Calculated properties

Cs2ZnCl4F [P4/mmm] was studied in DFT-r2SCAN, where its calculated E$_g$ equals 0.00 eV. Within DFT (LDA), the (0001) surface of Au2Bi3 [P63/mmc] (6.7 Å film) is found to have a calculated E$_g$ of 0.00 eV. monoclinic CdHgMgS$_4$Zn [C2, monoclinic] was studied in DFT-HSE06, where its calculated E$_g$ equals 2.35 eV. orthorhombic AuNb$_3$Ta$_2$ [Cmmm, orthorhombic] was studied in HSEsol, where its calculated E$_g$ equals 0.00 eV. Within DFT-r2SCAN, Cu3Al [Immm] is found to have a calculated E$_g$ of 0.00 eV. CaPt2AlSi [P4/nmm] was studied in r²SCAN+SOC, where its calculated E$_g$ equals 0.00 eV. tetragonal Ge$_2$MnVZr$_2$ (001) [P$\bar{4}$m2, tetragonal] (21.2 Å film) was studied in DFT-PBEsol (remark: doubtful), where its calculated E$_g$ equals 0.00 eV. monoclinic K$_2$Na$_2$O$_4$Th (001) [C2/m, monoclinic] (14.2 Å film) was studied in DFT-HSE06, where its calculated E$_g$ equals 2.63 eV. Within HISS+SOC, monoclinic AsGa$_4$InP$_4$ (010) [Cm, monoclinic] (3.9 Å film) is found to have a calculated E$_g$ of 2.74 eV. tetragonal P$_2$Ru$_4$Y [P4$_2$/mnm, tetragonal] was studied in DFT-HSE06, where its calculated E$_g$ equals 0.00 eV. Within r²SCAN+D3(BJ), a two-dimensional structure of monoclinic NbS$_3$SeW [Pm, monoclinic] (1 layer) is found to have a calculated E$_g$ of 0.00 eV. The (001) surface of TaCo2B4 [Immm] (12.4 Å film) was studied in HISS, where its calculated E$_g$ equals 0.00 eV. Within PBEsol+DMFT, Ni3PtCu12 [Im-3m] is found to have a calculated E$_g$ of 0.00 eV. Within DFT-HSE06, monoclinic Co$_3$Cu$_3$Ta$_2$ (010) [Cm, monoclinic] (3.6 Å film) is found to have a calculated E$_g$ of 0.00 eV. monoclinic CaCdRb4Sn2 [C2/m] was studied in DFT-HSE06 (remark: doubtful: the gap is so narrow that the bands may be crossed or inverted), where its calculated E$_g$ equals 0.06 eV. monoclinic GePb$_6$Se$_8$Sn [Cm, monoclinic] was studied in DFT-HSE06, where its calculated E$_g$ equals 0.49 eV. The (100) surface of Fe8Co2Si [C2/m] (13.7 Å film) was studied in HSEsol, where its calculated E$_g$ equals 0.00 eV. monoclinic Pt$_2$Se$_5$Te$_3$Zr$_2$ [Pm, monoclinic] was studied in DFT-HSE06, where its calculated E$_g$ equals 0.00 eV. monoclinic F$_6$FeY (100) [C2/m, monoclinic] (10.5 Å film) was studied in DFT-HSE06, where its calculated E$_g$ equals 4.08 eV. tetragonal Cs$_3$KNa$_4$Se$_2$Te$_2$ [I4mm, tetragonal] was studied in DFT-PBEsol, where its calculated E$_g$ equals 1.99 eV. monoclinic Bi$_2$SeTe$_2$ (010) [P2$_1$/m, monoclinic] (8.7 Å film) was studied in DFT-PBEsol, where its calculated E$_g$ equals 0.59 eV. When bulk Bi2SeTe2 (R-3m) is measured, the band gap is 0.3 eV. Within vdW-DF3-opt2, trigonal Cl$_6$GeScTl [P312, trigonal] is found to have a calculated E$_g$ of 3.14 eV. tetragonal ordered In$_{0.6}$Ga$_{0.4}$P [I$\bar{4}$m2, tetragonal] was studied in evGW0@r²SCAN, where its calculated E$_g$ equals 1.80 eV. Within DFT-HSE06, tetragonal PdTe$_4$Y$_5$ (110) [I4/m, tetragonal] (13.4 Å film) is found to have a calculated E$_g$ of 0.00 eV. A two-dimensional structure of rhombohedral AsP [R$\bar{3}$m, rhombohedral] (1 layer) was studied in HSE06+D3(BJ), where its calculated E$_g$ equals 2.55 eV. In the lab, bulk P0.5As0.5 (alloy, Cmce) shows a band gap of 0.26 eV (absorption edge from polarised infrared reflection). The (101) surface of Ti2MoGe2 [P4/mbm] (12.3 Å film) was studied in DFT (LDA), where its calculated E$_g$ equals 0.00 eV. Within DFT-HSE06, the (110) surface of LiCdBO3 [P-1] (4.4 Å film) is found to have a calculated E$_g$ of 4.06 eV. A sheet of 2H-WTe2 [P63/mmc] (3 layers) was studied in rev-vdW-DF2, where its calculated E$_g$ equals 0.92 eV. When WTe2 (1T' monolayer, Pmn21) is measured, the band gap is 0.06 eV (monolayer, film, ARPES). Within DFT-HSE06, a (101) film of Mg2PdSn2 (about 9 Å thick (on the ordered crystal's own axes), with Zn for the outermost Mg) is found to have a calculated E$_g$ of 0.00 eV. Within DD-RSH-CAM, monoclinic AlAsSZn [Cm, monoclinic] is found to have a calculated E$_g$ of 2.44 eV. monoclinic Au$_3$In$_2$Pd [C2/m, monoclinic] was studied in HSE12s, where its calculated E$_g$ equals 0.00 eV. Within PBEsol+D3(BJ), monoclinic INaO$_4$ (001) [C2/c, monoclinic] (11.7 Å film) is found to have a calculated E$_g$ of 2.41 eV.